Computed values

* A15 Mo3Si (space group Pm-3n): LAK aggregate shear modulus 133 GPa, Young's modulus (isotropic average) 338 GPa, Poisson's ratio (polycrystalline average) 0.271, elastic stiffness coefficient c11 461 GPa, elastic stiffness coefficient c12 138 GPa, elastic stiffness coefficient c13 138 GPa; vs measured: Young's modulus = 295 GPa (A15), C11 = 505 GPa (single crystal, nanoindentation)
* ScAlO3 perovskite (space group Pnma): AM05 aggregate shear modulus 123 GPa, Young's modulus (isotropic average) 310 GPa, Poisson's ratio (polycrystalline average) 0.261, elastic stiffness coefficient c11 441 GPa, elastic stiffness coefficient c12 151 GPa, elastic stiffness coefficient c13 136 GPa; vs measured: shear modulus = 140 GPa (perovskite, isotropic aggregate)
* α-BIBO (space group C2): revPBE (remark: it relaxed far from the starting structure) aggregate shear modulus 23.3 GPa, Young's modulus (isotropic average) 60.0 GPa, Poisson's ratio (polycrystalline average) 0.288, elastic stiffness coefficient c11 138 GPa, elastic stiffness coefficient c12 66.4 GPa, elastic stiffness coefficient c13 55.6 GPa
* Bi2PbS4 (space group Pnma): AM05 (remark: it relaxed far from the starting structure) aggregate shear modulus 18.0 GPa, Young's modulus (isotropic average) 45.2 GPa, Poisson's ratio (polycrystalline average) 0.258, elastic stiffness coefficient c11 39.5 GPa, elastic stiffness coefficient c12 16.8 GPa, elastic stiffness coefficient c13 3.8 GPa
* manganese(II) metasilicate clinopyroxene: HSE06+D3 (remark: D3 may have made this false; near a switch in D3) aggregate shear modulus 52.3 GPa, Young's modulus (isotropic average) 133 GPa, Poisson's ratio (polycrystalline average) 0.274, elastic stiffness coefficient c11 220 GPa, elastic stiffness coefficient c12 98.2 GPa, elastic stiffness coefficient c13 87.8 GPa
* cubic perovskite potassium trifluoromanganate (space group Pm-3m): r2SCAN aggregate shear modulus 31.8 GPa, Young's modulus (isotropic average) 82.8 GPa, Poisson's ratio (polycrystalline average) 0.302, elastic stiffness coefficient c11 127 GPa, elastic stiffness coefficient c12 41.3 GPa, elastic stiffness coefficient c13 41.3 GPa; vs measured: shear modulus = 30.96 GPa (perovskite, single crystal, 298 K, Hill average of single-crystal constants, ultrasonic pulse), Poisson's ratio = 0.294 (cubic perovskite, 298 K, Hill average of single-crystal elastic constants, ultrasonic pulse), C11 = 114.6 GPa (perovskite, single crystal, 298 K, Brillouin light scattering), C12 = 39.7 GPa (perovskite, 293 K, sound velocity)
* fluorite CdF2 (space group Fm-3m): rVV10 aggregate shear modulus 29.4 GPa, Young's modulus (isotropic average) 80.7 GPa, Poisson's ratio (polycrystalline average) 0.370, elastic stiffness coefficient c11 172 GPa, elastic stiffness coefficient c12 69.4 GPa, elastic stiffness coefficient c13 69.4 GPa; vs measured: shear modulus = 33 GPa, Poisson's ratio = 0.36 (fluorite, 295 K, Hill average of single-crystal constants, ultrasonic pulse), C11 = 186 GPa (fluorite, single crystal, 300 K, ultrasonic), C12 = 66.74 GPa (fluorite, single crystal, 300 K, ultrasonic)
* rock-salt EuTe (space group Fm-3m): r²SCAN+D4 aggregate shear modulus 26.0 GPa, Young's modulus (isotropic average) 63.0 GPa, Poisson's ratio (polycrystalline average) 0.211, elastic stiffness coefficient c11 98.3 GPa, elastic stiffness coefficient c12 5.4 GPa, elastic stiffness coefficient c13 5.4 GPa; vs measured: C11 = 93.6 GPa (single crystal, 77.6 K, ultrasonic velocities), C12 = 6.7 GPa (single crystal, 77.6 K, ultrasonic velocities)